Calculated properties

Calculations on vacancy-ordered double perovskite cesium hexabromotellurate with HSE06 yield a bulk modulus of 8 GPa. When it is measured, the bulk modulus is 14 GPa (powder, synchrotron X-ray diffraction to 10.3 GPa in neon).
With SevenNet-0 (machine-learned potential), we obtain for AgPt2Ni3 [#8] a bulk modulus of 192 GPa.
Calculations on GaAlSe2 [P-6m2] with HSE06+D3 yield a bulk modulus of 26 GPa.
Calculations on ordered LuTa0.5Nb0.5N2O [#6] with MACE-MPA-0 (machine-learned potential) yield a bulk modulus of 150 GPa.
With EAM (force field), we obtain for PtPdTi6 [#200] a bulk modulus of 128 GPa.
With PBEsol, we obtain for SmSnO [P4/nmm] a bulk modulus of 49 GPa.
Calculations on Y2PdMn3Ga4 [P-4m2] with r2SCAN yield a bulk modulus of 87 GPa.
Calculations on CaBa2Te3 [#164] with vdW-DF-cx yield a bulk modulus of 34 GPa.
With PBEsol, we obtain for IrCo4Al5 [P4/mmm] a bulk modulus of 204 GPa.
With MACE-MPA-0 (machine-learned potential), we obtain for PbAl5Ni6 [#65] a bulk modulus of 142 GPa.
Calculations on NiAs-type SnAu with r2SCAN yield a bulk modulus of 86 GPa.
With PET-MAD-S 1.6 (machine-learned potential), we obtain for barium molybdate (BaMoO4) [#88] (under 16 GPa pressure) a bulk modulus of 122 GPa. Experiment gives BaMoO4 (scheelite, I41/a) a bulk modulus of 56 GPa (high-pressure synchrotron powder X-ray diffraction).